DFT results

At the HSE06 level, RbLaMo2O8 (P4/nnc) shows a computed minimum direct band gap of 5.57 eV, a density of 4.50 g/cm³ and an energy relative to competing phases of -16 meV atom⁻¹.

According to PBEsol, the NdMg5Ni(001) surface (Cmcm) (no spin) has an E_vac − E_F of 3.43 eV.

At the r2SCAN level, the (010) surface of Cu2SiTeS2 (Cmc21) shows an E_surf of 0.31 J/m².

At the r2SCAN level, Ti4NbGe3 (I4/mcm) shows a V/N of 16.1 A^3/atom.

At the r2SCAN level, Zr5O2N5 (C2/m) shows a crystal elongation from the Wulff construction of 1.01, a particle flatness (Wulff model) of 1.229, a percentage area of the main crystallographic form in the equilibrium habit of 23 %, a ⟨γ⟩_Wulff of 1.58 J/m², a formation energy of a 5 nm nanoparticle of -2.116 eV/atom and a sphericity of the equilibrium crystal shape of 0.91.

According to r2SCANh, AgSbSe3 (C2/m) has a density of 5.65 g/cm³ and an energy relative to competing phases of 76 meV atom⁻¹.

According to r2SCAN+rVV10, Cu16Mg8Sn7RuTe32 (I-42m) has an E_f of -0.33 eV/atom.

According to r2SCAN+rVV10, LaAu3Si2 (C2/m) has a net spin moment of 0.00 Bohr magnetons per atom.

At the r2SCAN level, Ag4Al7 (C2/m) shows a V/N of 16.3 A^3/atom.

According to r2SCAN+rVV10, the Cs2AgNbTe4(012) surface (Fddd) has an E_surf of 0.23 J/m².

At the PBE0 level, SrZrSi2O7 (P21/c) shows a net spin moment of 0.00 Bohr magnetons per atom.

According to r2SCAN+rVV10, NiSnS (Pca21) has a density of 6.89 g/cm³, an energy relative to competing phases of 6 meV atom⁻¹, an atomization energy per atom of 4.27 eV/atom and a DOS at E_F of 0.10 per eV per atom.

According to PBE0, Zn8Ge8Te8SO47 (P1) has a net spin moment of 0.00 Bohr magnetons per atom.

At the r2SCAN+rVV10 level, a neutral Se monovacancy (V_Se) in alpha-tin selenide shows a change in net spin moment caused by a single vacancy of 0.00 Bohr magnetons.

At the r2SCAN level, SrZnSb2 (Pnma) shows a V/N of 28.2 A^3/atom. As measured, it has a volume of 28.08 Å³/atom (diffraction).

According to r2SCAN, MnP-type platinum monogermanide (Pnma) has a crystal elongation from the Wulff construction of 1.03, a particle flatness (Wulff model) of 1.16, a percentage area of the main crystallographic form in the equilibrium habit of 34.6 %, a ⟨γ⟩_Wulff of 1.05 J/m², a formation energy of a 5 nm nanoparticle of -0.332 eV/atom and a sphericity of the equilibrium crystal shape of 0.93.